DFT results

GeSi2 [P-3m1], -1.2% biaxial strain in the (0001) plane
functional: PET-MAD-S 1.6 (machine-learned potential)
average volume per atom: 20.6 Å^3/atom

monoclinic ordered Mg₀.₂₅Hg₀.₇₅Te [Cm]
functional: DFT-PBE
average volume per atom: 36.6 Å^3/atom

rhombohedral Al₂Se₂Te [R3m]
functional: rev-vdW-DF2
average volume per atom: 23.9 Å^3/atom

monoclinic Ni₅Ge₃ [C2/c], (100)-plane biaxial strain: -2%
functional: PET-MAD-S 1.6 (machine-learned potential)
average volume per atom: 11.9 Å^3/atom

rhombohedral BiFeO₃, at a pressure of 4.5 GPa
functional: DFT-PBE
average volume per atom: 12.3 Å^3/atom
experiment: BiFeO3 (R3c) at ambient pressure: volume 12.47 Å³/atom (295 K, diffraction)

tetragonal ordered Ga₀.₅In₀.₅Co₃N [P4/mmm]
functional: DFT-PBEsol
average volume per atom: 10.5 Å^3/atom

rhombohedral Co₃NiSi₄ [R3], (112̄0)-plane biaxial strain: -2%
functional: PET-OMAD-S (machine-learned potential)
average volume per atom: 10.4 Å^3/atom

VPtSi [F-43m]
functional: PET-OMat-S (machine-learned potential)
average volume per atom: 16.5 Å^3/atom

orthorhombic PbCl₂
functional: DFT-PBEsol
average volume per atom: 25.4 Å^3/atom
experiment: volume 25.91 Å³/atom (diffraction)

cubic ordered CdSe₀.₂₅S₀.₇₅ [Pm3̄m]
functional: PET-MAD-S 1.6 (machine-learned potential)
average volume per atom: 20.9 Å^3/atom

HfSi2 [Immm]
functional: DFT-PBEsol
average volume per atom: 15.7 Å^3/atom
experiment: HfSi2 (Cmcm): volume 16.23 Å³/atom (diffraction)

Mg3ZnO4 [Pm-3m], +2.4% uniaxial strain along [111]
functional: DFT-PBEsol
average volume per atom: 9.6 Å^3/atom

orthorhombic TaMo [Cmmm]
functional: DFT-PBE
average volume per atom: 16.9 Å^3/atom

trigonal In₂ZnSnO₄ [P3̄m1]
functional: DFT-PBEsol
average volume per atom: 15.9 Å^3/atom

rhombohedral Ba₂BiTaO₆
functional: DFT-PBEsol
average volume per atom: 15.6 Å^3/atom

cubic Li [Fm3̄m]
functional: PET-OMat-S (machine-learned potential)
average volume per atom: 20.1 Å^3/atom
experiment: volume 21.35 Å³/atom (diffraction)

WSTe [R3m], at 4 GPa
functional: vdW-DF-cx
average volume per atom: 20.1 Å^3/atom

orthorhombic MoHfO₄ [Cmmm], at a pressure of 8 GPa
functional: PW91
average volume per atom: 11.8 Å^3/atom

trigonal AuBNI [P3m1]
functional: rev-vdW-DF2
average volume per atom: 18.8 Å^3/atom

tetragonal TaAs [I4₁md]
functional: rev-vdW-DF2
average volume per atom: 17.6 Å^3/atom

monoclinic ordered In₀.₂₅Ga₀.₂₅Al₀.₅P [Cm]
functional: DFT-PBE
average volume per atom: 22.1 Å^3/atom

cubic In₂O [Pn3̄m]
functional: revTPSS
average volume per atom: 21.4 Å^3/atom

In2TeS [Fmmm], at 4 GPa
functional: PET-MAD-S 1.6 (machine-learned potential)
average volume per atom: 26.0 Å^3/atom

litharge-type SnO
functional: optB86b-vdW
average volume per atom: 17.5 Å^3/atom
experiment: volume 17.46 Å³/atom (diffraction)